First-principles data

When Li₂FeO₃ (space group R3) is calculated with r2SCAN+U, the volume is 8.6 Å³ per atom.
We ran r2SCAN+rVV10 on thallium cobalt trichloride (space group Pm3̄m) and found that its density is 5.35 g/cm³ and its cohesive energy is 3.35 eV/atom.
We ran r2SCAN+U on SrBiCrTcO₆ (space group R3) and found that its largest atomic moment is 2.34 μB, its magnetisation is 0.00 T and its lead of parallel spins over the best other order is -91 meV per magnetic atom.
When KCuThS₃ (space group Cmcm) is calculated with HSE06, the theoretical least direct gap is 3.02 eV. When KCuThS3 (Cmcm) is measured, the optical gap is 2.95 eV (at an unstated temperature, by optical spectroscopy).
When Ni₇O₈ (space group Fm3̄m) is calculated with r2SCAN+U, the lead of parallel spins over the best other order is -107 meV per magnetic atom.
When Li₃SbTe₃ (space group P31m) is calculated with r2SCAN+rVV10, the exfoliation energy is 12.3 meV/Å².
When KCu3RuSe4 (space group P2) is calculated with r²SCAN, the formation energy is -0.37 eV per atom.
When α-beryllium chloride is calculated with r2SCAN+rVV10, the volume is 21.7 Å³ per atom. Measurements on it find a volume of 22.58 Å³/atom (diffraction).